When CuCrO2 [C2/m] (+1% biaxial strain in the (001) plane, other dimensions held) is calculated with DFT-PBEsol, the maximum site-projected spin moment is 2.689 μ_B, the elastic strain energy is 1.549 meV atom⁻¹ and the average in-plane stress (tensile positive) is 2.796 GPa. When unstrained CuCrO2 (R-3m) is measured, the ordered moment is 2.8 μB (single crystal, for Cr, 5 K, neutron diffraction).

We ran SCAN on NiAs-type MnTe ((0001) biaxial strain, ε = +1.6%) and found that its maximum site-projected spin moment is 4.154 μ_B. Experiment gives unstrained MnTe (NiAs type, P63/mmc) an ordered moment of 5 μB (for Mn).

When YNdO3 [P3m1] (on the lattice of LaNdO3) is calculated with DFT-PBE, the maximum site-projected spin moment is 2.841 μ_B.

When orthorhombic cerium gold silicide CeAu₄Si₂ [Cmmm, no. 65] ((100) biaxial strain, ε = +3%) is calculated with DFT-r2SCAN, the maximum site-projected spin moment is 0.961 μ_B.

When tetragonal ordered EuS₀.₅Te₀.₅ [P4/mmm, no. 123] is calculated with PBE+U, the maximum site-projected spin moment is 6.734 μ_B.

We ran DFT-PBE on trigonal LiMoP₂O₈ [P3, no. 143] and found that its maximum site-projected spin moment is 0.886 μ_B and its total-energy difference E − E_P21/c is 28.13 meV atom⁻¹.

When alpha-FeSO₄ (+2.4% uniaxial deformation along [100]) is calculated with LDA+U, the maximum site-projected spin moment is 3.798 μ_B. In experiments on unstrained FeSO4 (CrVO4 type, Cmcm), the ordered moment is 4.1 μB (for Fe).

We ran DFT-PBE on CdCoF4 [Cmmm] (+4.5% shear strain between [001] and [100]) and found that its maximum site-projected spin moment is 2.853 μ_B.

When MnCd4S5 [P3m1] is calculated with DFT-PBE, the maximum site-projected spin moment is 4.176 μ_B and the harmonic average of the effective mass of holes over crystal directions is 0.415 m₀.

When monoclinic VPtSe₂Te₂ [Pm, no. 6] is calculated with PBE+D3(BJ), the maximum site-projected spin moment is 1.185 μ_B.

When Mn2PCl [Cm] is calculated with DFT-HSE06, the maximum site-projected spin moment is 3.815 μ_B.

When HfVTi2O8 [Cmmm] (-1.6% uniaxial strain along [100]) is calculated with vdW-DF-C09, the maximum site-projected spin moment is 0.829 μ_B.

We ran DFT-r2SCAN on cubic perovskite CaMnO₃ (under an applied pressure of 2.5 GPa) and found that its maximum site-projected spin moment is 2.639 μ_B. Experimentally, CaMnO3 (perovskite, Pnma) at ambient pressure has an ordered moment of 2.6 μB (for Mn, neutron diffraction).

When rhombohedral MnGeO₃ [R3c, no. 161] (under biaxial strain of -3.6% in the (0001) plane, other dimensions fixed) is calculated with DFT (LDA), the maximum site-projected spin moment is 4.677 μ_B. As measured, unstrained MnGeO3 (orthopyroxene (enstatite type), Pbca) has an ordered moment of 4.27 μB (for Mn, 1.1 K, second Mn sublattice, neutron diffraction).

We ran DFT-PBE on monoclinic sodium ruthenium iridium oxide Na₄RuIrO₆ [C2, no. 5] (under an applied pressure of 2 GPa) and found that its maximum site-projected spin moment is 1.508 μ_B.

When orthorhombic cadmium manganese telluride CdMnTe₂ [Cmmm, no. 65] ((100) biaxial strain, ε = -1%) is calculated with DFT-PBE, the maximum site-projected spin moment is 4.047 μ_B, the elastic strain energy is 1.682 meV atom⁻¹ and the average in-plane stress (tensile positive) is -0.969 GPa.

When rhombohedral Cr₂Se₂Te [R3m, no. 160] is calculated with vdW-DF2, the maximum site-projected spin moment is 3.251 μ_B.

We ran DFT (LDA) on WVSeTe3 [P3m1] (on the lattice of WMoSeTe3) and found that its maximum site-projected spin moment is 0.812 μ_B.

We ran DFT-HSE06 on orthorhombic lead titanium chloride PbTiCl₆ [Pmma, no. 51] and found that its maximum site-projected spin moment is 0.665 μ_B.

We ran rev-vdW-DF2 on monoclinic MnPS₃ [C2/m, no. 12] (-1.5% uniaxial deformation along [010]) and found that its maximum site-projected spin moment is 4.146 μ_B, its elastic strain energy is 1.338 meV atom⁻¹ and its σ (uniaxial, tension positive) is -1.379 GPa. Measurements on unstrained MnPS3 (monoclinic layered, antiferromagnetic, C2/m) find an ordered moment of 4.43 μB (for Mn, neutron powder diffraction).

We ran DFT-PBE on tetragonal strontium titanium molybdenum oxide Sr₂TiMoO₆ [I4/m, no. 87] (-4.5% uniaxial deformation along [100]) (remark: doubtful) and found that its maximum site-projected spin moment is 0.000 μ_B.

We ran r²SCAN+rVV10 on C15 EuPd₂ and found that its maximum site-projected spin moment is 6.533 μ_B. Experimentally, it has an ordered moment of 7 μB (single crystal, for Eu, magnetization).

We ran PBE+U on tetragonal nickel molybdenum oxide Ni₂MoO₆ [P4₂/mnm, no. 136] and found that its maximum site-projected spin moment is 1.470 μ_B.

When TiVO4 [Pmn21] is calculated with DFT-r2SCAN, the maximum site-projected spin moment is 0.760 μ_B.